With PET-OMAD-S (machine-learned potential), we obtain for ordered Ga₀.₂₅Al₀.₇₅N (space group Cm) (biaxially strained by -1.5% in the (001) plane) a volume of 10.5 Å³/atom.

With Tersoff (force field), we obtain for Ge3Si (space group P-4m2) (+1.5% uniaxial strain along [100], other dimensions held) (remark: without LO-TO splitting) a highest zone-center phonon frequency of 427 cm-1.

With DFT (PBEsol), we obtain for fcc zinc a density of states within about 0.2 eV of the Fermi level of 0.318 states/eV per atom, an elastic constant C11 of 131.0 GPa, an elastic constant C12 of 65.33 GPa and an elastic constant C44 of -3.09 GPa.

With DFT (LDA), we obtain for GeSb₂S₄ (space group R3m) (biaxially strained by -0.8% in the (0001) plane) an energy relative to the unstrained cell of 1.011 meV/atom and a mean in-plane stress, positive in tension of -0.949 GPa.

Calculations on CsCl-type cobalt aluminide (at 20 GPa) with revPBE yield a volume of 10.7 Å³/atom.

With PBE+D3(BJ), we obtain for BiSb3Se6 (space group R3m) (-3% biaxial strain in the (0001) plane) an energy relative to the unstrained cell of 14.39 meV/atom and a mean in-plane stress, positive in tension of -2.950 GPa.

When BiI (C2/m) is measured, the band gap is 0.17 eV (roughly, a direct gap, at 80 K, by angle-resolved photoemission, on a single crystal). With vdW-DF-cx, we obtain for alpha-bismuth monoiodide (initial structure: C2/m, variant 2) a calculated band gap of 0.52 eV.

With DFT (LDA), we obtain for Nb4ZrN5 (space group R-3m) (on the lattice of Nb4TaN5) a density of states within about 0.2 eV of the Fermi level of 0.452 states/eV per atom.

With MACE-MPA-0 (machine-learned potential), we obtain for Pd₃Al₇ (space group Im3̄m) a formation energy of -0.54 eV/atom.

With MACE-MPA-0 (machine-learned potential), we obtain for YScTa₂O₈ (space group C2) a formation energy of -3.35 eV/atom.

With DFT (PBE), we obtain for zirconium digermanide (space group Cmcm) ([100] axis strained uniaxially by +3.6%) a density of states within about 0.2 eV of the Fermi level of 0.271 states/eV per atom.

Experimentally, CsPbI3 (Pnma) has a volume of 47.46 Å³/atom (295 K, diffraction). Calculations on CsPbI3 (space group Pm-3m) with DFT (PBEsol) yield a volume of 48.5 Å³/atom.

Calculations on sodium bismuth titanate (space group C2/m) with DFT (r2SCAN) (remark: doubtful) yield a hole mass (harmonic mean over directions) of 1.745 m_e.

With DFT (PBEsol), we obtain for InScO3 (space group P63/mmc) (+1.5% biaxial strain in the (0001) plane) (remark: doubtful) a hole mass (harmonic mean over directions) of 0.646 m_e.

Calculations on TaNb₃As₂N₂ (space group Cm) with PET-OMAD-S (machine-learned potential) yield a formation energy of -0.81 eV/atom.

Calculations on ordered Ge₂.₅Si₀.₅N₄ (space group R3̄m) (biaxially strained by -3% in the (0001) plane) with PET-OMat-S+D3(BJ) (machine-learned potential) yield a volume of 9.2 Å³/atom.